| Compound | Symmetry | System | Functional | Remark | Result | experimental value |
|---|---|---|---|---|---|---|
| YCoAl2 | Cmcm | (001) slab, slab thickness = 14.0 Å | HSE06 hybrid DFT | - | N(E) within ~0.2 eV of EF 0.474 states/eV per atom | - |
| CaMg3F8 | Pm-3m | - | DFT (PBEsol) | - | volume 10.9 A^3/atom | - |
| InGa4Al | C2/m | - | DFT (PBEsol) | - | volume 19.4 A^3/atom | - |
| helvite (Be3Mn4Si3O12S) | - | - | optB88-vdW+U | not the ground state | magnetic moment 0.87 Bohr magnetons per atom | - |
| zirconium titanate | I41md | (110) slab, slab thickness = 9.4 Å | r2SCAN+rVV10 | - | surface energy γ 1.25 J/m^2 | - |
| TlCoBiCl6 | P312 | (11-20) slab, slab thickness = 6.7 Å | HSE06 hybrid DFT | - | CBM depth below vacuum 3.69 eV | - |
| SnGe5Te6 | Pm | Al dopant on a Ge site (site 3 of 3), sublattice concentration 1/10 | SOGGA11 | - | calculated highest occupied to lowest unoccupied eigenvalue gap 0.000 eV | - |
| V2Se3 | P-1 | (110) slab, slab thickness = 8.0 Å | DFT (PBEsol) | not the ground state | N(E) within ~0.2 eV of EF 0.604 states/eV per atom; DOS spin polarization near EF 28.84 %; maximum atom-resolved spin moment 1.746 μ_B | - |
| Sr2Cu | C2/m | (010) slab, slab thickness = 6.4 Å | r2SCAN+D3(BJ)-ATM | doubtful | N(E) within ~0.2 eV of EF 0.735 states/eV per atom | - |
| Ta2Nb5Pd | I4/mmm | - | DFT (PBEsol) | - | N(E) within ~0.4 eV of EF 0.991 states/eV per atom | - |
| NbNi3 | - | (0001)-oriented film, thickness of about 13 Å, with substitution of the outermost Nb by Ta | vdW-DF | - | calculated bandgap 0.00 eV | - |
| Y3PtAl3Ge2 | P-62m | neutral Pt interstitial, 27-atom cell | r2SCAN meta-GGA | - | maximum atomic displacement in the host lattice 0.475 Å | - |
| V4CuNi3 | Fmm2 | - | r2SCAN meta-GGA | - | N(E) within ~0.4 eV of EF 1.064 states/eV per atom | - |
| K3Ag2F7 | Ccce | - | DFT (PBEsol) | - | lattice parameter a 6.112 Å; cell length b 21.56 Å; c lattice constant 6.114 Å | a = 6.34, b = 20.812, c = 6.213 Å (293 K, diffraction, on the paper's own axes) |
| Co9AgCu2 | C2/m | Mn substituting for Cu, 1 in 8 | r2SCAN meta-GGA | - | substitutional energy -0.39 eV | - |
| Ta2Pt9Ag | P4/mmm | neutral Pt vacancy (site 4 of 4), vs. pure elements, 24 atoms/cell | r2SCAN meta-GGA | - | defect formation energy 1.64 eV | - |